## thortveitite-type In2Si2O7, under uniaxial strain of +2.4% in the [100] direction
DFT-PBEsol results
lattice constant a: 6.793 Å
lattice constant b: 8.607 Å
lattice constant c: 4.694 Å
density: 4.940 g/cm³
mean distance to the nearest neighbour: 1.726 Å
shortest distance from Si to its first shell of neighbours: 1.627 Å
observed: In2Si2O7 (C2/m): a = 6.626, b = 8.604, c = 4.707 Å (single crystal, 300 K, single-crystal X-ray diffraction, on the paper's own axes); unstrained In2Si2O7 (C2/m): density 5112 kg/m³

## Fe3OsY11 (space group Fm-3m)
DFT-PBE results
lattice constant a: 14.47 Å

## Sr3O2Se (space group P-3m1)
DFT-r2SCAN results
lattice constant a: 3.893 Å
lattice constant c: 9.688 Å
density: 4.883 g/cm³
mean distance to the nearest neighbour: 2.719 Å

## TaScLi2 (space group Pmm2), under uniaxial strain of +0.75% in the [100] direction
DFT (LDA) results
lattice constant a: 2.738 Å
lattice constant b: 5.230 Å
lattice constant c: 4.985 Å
density: 5.579 g/cm³
mean distance to the nearest neighbour: 2.712 Å
shortest distance from Ta to its first shell of neighbours: 2.738 Å

## Fe3AsO7 (space group R3m), ferromagnetic
DFT-PBE results
lattice constant a: 8.263 Å
lattice constant c: 7.133 Å
density: 4.186 g/cm³
mean distance to the nearest neighbour: 1.830 Å

## Co3Tb2Si (space group P63/mmc)
DFT-PBE results
lattice constant a: 5.255 Å
lattice constant c: 7.714 Å

## InNaGeS4 (space group P63), under 4 GPa pressure
DFT-PBE results
lattice constant a: 6.222 Å
lattice constant c: 11.03 Å
density: 3.043 g/cm³
mean distance to the nearest neighbour: 2.364 Å
shortest distance from S to its first shell of neighbours: 2.158 Å
longest distance from S to its first shell of neighbours: 2.427 Å

## ScFeLa2O6 (space group R-3), under uniaxial strain of -3% in the [0001] direction
DFT-PBE results
remark: doubtful: the run may have ended in a false, metastable or unconverged electronic or spin state
lattice constant a: 5.687 Å
lattice constant c: 13.01 Å
density: 6.490 g/cm³
mean distance to the nearest neighbour: 2.054 Å
shortest distance from La to its first shell of neighbours: 2.433 Å
longest distance from La to its first shell of neighbours: 2.433 Å

## NbHfPb2O6 (space group P4/mmm), biaxially strained by -1.2% in the (110) plane
DFT-PBEsol results
lattice constant a: 5.750 Å
lattice constant c: 4.027 Å
density: 9.752 g/cm³
mean distance to the nearest neighbour: 2.171 Å
shortest distance from Hf to its first shell of neighbours: 2.013 Å
longest distance from Hf to its first shell of neighbours: 2.084 Å

## Ni3PtGe2Si2 (space group Pm), biaxially strained by +0.75% in the (001) plane
DFT-PBE results
lattice constant a: 5.464 Å
lattice constant b: 3.498 Å
lattice constant c: 5.817 Å
density: 8.553 g/cm³
mean distance to the nearest neighbour: 2.355 Å
shortest distance from Pt to its first shell of neighbours: 2.376 Å

## Fe3Co2Mn (space group P-3m1), +1.5% biaxial strain in the (0001) plane
DFT-PBEsol results
lattice constant a: 4.013 Å
lattice constant c: 4.798 Å
density: 8.445 g/cm³
mean distance to the nearest neighbour: 2.396 Å
shortest distance from Co to its first shell of neighbours: 2.395 Å
longest distance from Co to its first shell of neighbours: 2.452 Å

## AlGa2InO6 (space group Cm)
DFT-PBEsol results
lattice constant a: 12.51 Å
lattice constant b: 3.112 Å
lattice constant c: 5.874 Å
density: 5.613 g/cm³
mean distance to the nearest neighbour: 1.857 Å
β of the conventional cell: 102.6 °

## Ta2ZrN3 (space group C2/m), under uniaxial strain of +1.5% in the [001] direction
DFT-PBE results
lattice constant a: 13.78 Å
lattice constant b: 3.141 Å
lattice constant c: 6.410 Å
density: 12.18 g/cm³
mean distance to the nearest neighbour: 2.204 Å
shortest distance from Ta to its first shell of neighbours: 2.163 Å

## ordered LaI1.5Br1.5 (space group P-6)
DFT-PBEsol results
lattice constant a: 8.281 Å
lattice constant c: 4.538 Å
density: 5.535 g/cm³
mean distance to the nearest neighbour: 3.163 Å
shortest distance from I to its first shell of neighbours: 3.266 Å
longest distance from I to its first shell of neighbours: 4.068 Å

## MnAg7As4 (space group P-42m), under 1 GPa pressure
DFT-PBE results
lattice constant a: 6.330 Å
lattice constant c: 6.202 Å
density: 7.414 g/cm³
mean distance to the nearest neighbour: 2.559 Å
mean distance from the Ag site to its first shell of neighbours: 2.944 Å

## PbSnSeTe (space group P4/mmm), at 2 GPa
DFT (LDA) results
lattice constant a: 4.304 Å
lattice constant c: 6.058 Å
density: 7.880 g/cm³
mean distance to the nearest neighbour: 3.029 Å
shortest distance from Te to its first shell of neighbours: 3.029 Å
longest distance from Te to its first shell of neighbours: 3.043 Å